Computed values

Calculations on trigonal Bi2CaO6 (space group No. 162) (+1% biaxial strain in the (10-10) plane, other dimensions held) with TM yield a computed band-gap energy of 1.37 eV. Calculations on Ca2PbCl6 (space group P-31m) (P-31m order with 33% unlike pairs) with r2SCAN+D3(BJ) yield a V/N of 28.7 Å³/atom. With HSE06, we obtain for orthorhombic In2NaBr3 (space group No. 71) (Imm2 order) a V/N of 34.0 Å³/atom. With GFN1-xTB (tight binding), we obtain for orthorhombic ordered AlP0.25As0.75 (space group No. 38) a V/N of 21.5 Å³/atom. Calculations on SrCa2TeN4 (space group Pmn21) with PBEsol yield a V/N of 18.0 Å³/atom. With r2SCAN, we obtain for trigonal SnCd5S5Se (space group No. 156) (remark: doubtful: it includes the strain energy of another functional's geometry) a formation energy per atom of -0.66 eV per atom. With SevenNet-0 (machine-learned potential), we obtain for orthorhombic CaB4O7 (space group No. 63) (+2.4% biaxial strain in the (001) plane) an E(ε) − E(0) of 10.04 meV/atom and a mean in-plane normal stress in the tension-positive convention of 7.296 GPa. When SnAu (P63/mmc) is measured, the volume is 22.35 Å³/atom (diffraction). Calculations on delta-SnAu with r2SCAN yield a V/N of 23.0 Å³/atom. Calculations on tetragonal Au4Zr (space group No. 87) (-1% biaxial strain in the (001) plane) with r2SCAN yield a V/N of 18.0 Å³/atom. Calculations on orthorhombic Ni3CuFe (space group No. 44) with PBEsol yield a computed band-gap energy of 0.00 eV. Calculations on cubic WSrF6 (space group No. 225) (started as Fm-3m) with r2SCAN (remark: doubtful: the average over energy may be far from the value at the Fermi level itself, and can even change the other way) yield an electronic DOS in a window of about ±0.2 eV centered on the Fermi energy of 1.947 states/eV per atom. With rev-vdW-DF2, we obtain for 2H-CdI2 a lowest zone-centre optic mode frequency (negative when imaginary) of 55.91 cm⁻¹.